Calculated properties

CGe (space group I2$_1$2$_1$2$_1$, orthorhombic) by DFT-r2SCAN → mean atomic volume 12 Å^3/atom
Y$_2$NiZn (space group P4/mmm, tetragonal) by optB86b-vdW → mean atomic volume 20 Å^3/atom
AlPS$_3$Se (space group P1, triclinic) by SevenNet-l3i5 (machine-learned potential) → mean atomic volume 24 Å^3/atom
C15 NdIr$_2$ by LDA+U → mean atomic volume 18 Å^3/atom [experiment: volume 18.33 Å³/atom (diffraction)]
AlBN$_2$ (space group P$\bar{4}$m2, tetragonal) by SCAN+rVV10 → mean atomic volume 8 Å^3/atom
Au$_4$SnPbSb$_4$ (space group C2/m, monoclinic) by DFT-HSE06 → mean atomic volume 25 Å^3/atom
CaMgRh2N2 (space group P4/mmm) by PET-OMAD-S (machine-learned potential) → mean atomic volume 14 Å^3/atom
Si$_5$Sn (space group P3m1, trigonal) by GFN1-xTB (tight binding) → mean atomic volume 23 Å^3/atom
MoNi$_3$Zn$_2$ (space group P4/mmm, tetragonal) by DFT-HSE06 → mean atomic volume 12 Å^3/atom
Cu2AlGaCl8 (space group C2) by PET-OMat-S (machine-learned potential) → mean atomic volume 28 Å^3/atom
MgCd$_4$S$_2$Se$_3$ (space group R3m, rhombohedral), -1.5% uniaxial strain parallel to [0001] by PET-MAD-S 1.6+D3(BJ) (machine-learned potential) → mean atomic volume 26 Å^3/atom
WTa$_2$VC$_3$ (space group R3m, rhombohedral) by r2SCAN+D3(BJ) → mean atomic volume 11 Å^3/atom
Zr$_2$Co$_3$Al (space group R$\bar{3}$m, rhombohedral) by DFT-r2SCAN → mean atomic volume 14 Å^3/atom
Sc$_2$ZrZn$_6$ (space group P6/mmm, hexagonal) by DFT-r2SCAN → mean atomic volume 17 Å^3/atom
Ba$_4$SrAu$_2$S$_7$O (space group Cm, monoclinic) by DFT-PBEsol → mean atomic volume 25 Å^3/atom
AlB2-type TaB2 (space group P6/mmm), -2% uniaxial strain along [11-20] by PET-MAD-S 1.6 (machine-learned potential) → mean atomic volume 9 Å^3/atom [experiment: unstrained TaB2 (P6/mmm): volume 8.98 Å³/atom (diffraction)]
β-NaS (space group P63/mmc) by DFT (LDA) → mean atomic volume 20 Å^3/atom [experiment: NaS (R-3m): volume 26.23 Å³/atom (diffraction)]
Ta4ZrTi3Si4 (space group C2/m) by DFT-PBEsol (remark: doubtful: it relaxed to a cell whose proportions differ from the given one's by over 8%) → mean atomic volume 16 Å^3/atom
ZnBr$_2$ (space group P4$_2$/nmc, tetragonal) by PBEsol+D3(BJ) → mean atomic volume 25 Å^3/atom [experiment: ZnBr2 (I41/acd): volume 29.42 Å³/atom (diffraction)]
Pd$_2$Au (space group Immm, orthorhombic) by EAM (force field) → mean atomic volume 15 Å^3/atom
ordered Hf$_{0.75}$Ti$_{0.25}$N (space group Pmmm, orthorhombic) by BLYP → mean atomic volume 12 Å^3/atom
AgCuS (space group Cmcm) by DFT-r2SCAN → mean atomic volume 18 Å^3/atom [experiment: volume 18.00 Å³/atom (diffraction)]
Ca$_4$SnAs$_7$ (space group Cm, monoclinic) by DFT-HSE06 → mean atomic volume 24 Å^3/atom
Ta$_2$Ir (space group I4/mmm, tetragonal) by DFT-r2SCAN → mean atomic volume 17 Å^3/atom